First-principles data

Q: What does r2SCAN give for an ultrathin sheet of GaB3N2P2 (+2% uniaxial strain in its plane, at right angles to a shortest lattice vector, other dimensions held)?
A: The theoretical smallest direct gap is 2.340 eV.

Task: estimate the DD-r2SCANH result for pyrochlore bismuth stannate (-2% biaxial strain in the (110) plane).
Answer: theoretical smallest direct gap 4.612 eV

Task: estimate the r2SCAN result for beryllium silicon nitride in Pca21.
Answer: theoretical smallest direct gap 5.336 eV

Task: estimate the GAM result for CaSnO3 in I4/mcm.
Answer: theoretical smallest direct gap 2.059 eV

Q: What does HSE06+D3(BJ) give for SiI3F in Pnma (at 4.5 GPa)?
A: The theoretical smallest direct gap is 3.727 eV.

Task: estimate the r2SCAN result for Bi3SbV4O16 in P2 (+1.6% biaxial strain in the (100) plane).
Answer: theoretical smallest direct gap 2.190 eV

Task: estimate the DSH result for PbCd4Te5 in Imm2.
Answer: theoretical smallest direct gap 2.347 eV

Q: What does PBEsol give for Li4ZnP2 in R-3m?
A: The theoretical smallest direct gap is 1.776 eV.

Q: What does PBEsol give for Ba3CaPb2O8 in P-3m1?
A: The theoretical smallest direct gap is 1.824 eV.

Task: estimate the DD-RSH-CAM result for Rb2ZnPo2 in Ibam.
Answer: theoretical smallest direct gap 2.323 eV

Task: estimate the PBEsol result for Sr3MgO4 in Pm-3m.
Answer: theoretical smallest direct gap 2.042 eV

Measurements on CuGaO2 (Pna21) find an optical gap of 1.47 eV (at an unstated temperature, by diffuse reflectance, on a powder).
Task: estimate the PBEsol result for wurtzite-derived β-copper gallium oxide (-2.4% uniaxial strain along [001]).
Answer: theoretical smallest direct gap 0.166 eV

Q: What does HSE06 give for V4Co5P5 in I-4?
A: The theoretical smallest direct gap is 1.795 eV.

Q: What does HSE06+D3(BJ) give for Se2F in C2/m?
A: The theoretical smallest direct gap is 1.181 eV.

Q: What does r2SCAN+D3(BJ) give for W3MoSe6Te2 in Pmm2?
A: The theoretical smallest direct gap is 0.902 eV.

Task: estimate the r2SCAN result for HgMg5Se4Te2 in P3m1.
Answer: theoretical smallest direct gap 0.956 eV